* IrTaSi [Pnma], Ga_Si center, with 12.5% gallium: r2SCAN meta-GGA density of states within about 0.4 eV of the Fermi level 0.311 states/eV per atom
* Sb₂Te₃ [R-3m], two-dimensional crystal, thickness of 3 layers: HSE06 hybrid DFT electron affinity 4.3 eV
* hexagonal Gd₂O₃(0001) surface, film thickness 11.7 Å: DFT (PBEsol) ionization potential 5.9 eV
* PbGeSi [Cm]: MACE-MPA-0 (machine-learned potential) elastic Debye temperature 178.5 K
* BiSi2NbO8 [I-4m2]: DFT (PBEsol) lattice constant a 6.808 Å, lattice constant c 5.975 Å
* GaAl5As6 [Pmm2], P substituting for As (site 2 of 4), 1 in 12: MS2 (remark: doubtful: it includes the strain energy of another functional's geometry) substitution energy -0.2 eV
* CuPt-ordered GaP₀.₅As₀.₅(11-20) surface, film thickness 8.0 Å: DFT (PBE) surface energy 0.6 J/m²
* LiNa₂SbO₄(11-20) surface [P-6m2], film thickness 5.4 Å: PBE+D3(BJ) (remark: doubtful: it includes the strain energy of another functional's geometry) surface energy 0.6 J/m²
* orthorhombic Sb2Se3 [Pnma], sheet, 1 layer: r²SCAN+D3(BJ) ionization potential 5.4 eV [expt.: Sb2Se3 (orthorhombic, Pbnm setting, Pnma): ionisation energy = 5.13 eV ((100) face, XPS valence band edge and secondary electron cut-off)]
* WP [I41md]: DFT (PBE) volume 15 Å³ per atom [expt.: WP (Pnma): volume = 14.39 Å³/atom (diffraction)]
* AuAgNa₂TeSe [Pmm2]: PET-MAD-S 1.6 (machine-learned potential) energy of mixing from Na2Ag2TeSe and Na2Au2TeSe in the P4mm structure -7.241 meV/atom
* Mo₂WSi₆(001) surface [C222], film thickness 13.2 Å: DFT (PBEsol) work function 4.2 eV
* AlInNSb [P3m1], In_Sb[0] center, 36 atoms/cell: vdW-DF-C09 density of states within about 0.4 eV of the Fermi level 0.223 states/eV per atom
* Mg2HgZnTe4 [R3m], (11-20) surface, 6.9 Å film: RPBE (remark: doubtful: it includes the strain energy of another functional's geometry) surface energy 0.2 J/m²
* TaNbC2 [R-3m], (11-20) surface, 6.3 Å film: DFT (PBEsol) density of states within about 0.2 eV of the Fermi level 0.415 states/eV per atom
* Sr₂LiGe₃(010) surface [Pnnm], film thickness 17.6 Å: DFT (PBE) (remark: doubtful: it includes the strain energy of another functional's geometry) surface energy 0.4 J/m²
* ordered Cd₀.₆Zn₀.₃Hg₀.₁Se₀.₂Te₀.₈ [C2]: DFT (PBEsol) volume 31 Å³ per atom
* CuSeS(100) surface [Pca2₁], film thickness 9.0 Å: WC calculated band gap 0.0 eV [expt.: bulk CuSeS (phase not stated): band gap = 0 eV (a metal, no gap)]
* Ga3PAsSb [P3m1], (11-20) surface, 6.2 Å film: DFT (PBE) surface energy 0.5 J/m²
* ordered W₀.₅Mo₀.₅Si₂, film, in (100) orientation,, ~8 Å slab cut parallel to the {001} planes of the tetragonal parent structure: r2SCAN meta-GGA work function 4.6 eV
* GaIn₅Se₆ [Cm]: rVV10 formation energy -0.5 eV per atom
* GaInO₃(0001) surface [R-3], film thickness 9.4 Å: DFT (PBE) electron affinity 4.4 eV
* Al₂Zr₅C₃ [R-3m], B_C center (site 1 of 2), site fraction 1/9: r2SCAN meta-GGA substitution energy 1.4 eV
* 3C-SiC(110) surface [F-43m], 12.3 Å layer with hydrogen surface passivation: PBEsol+D3 electron affinity 3.3 eV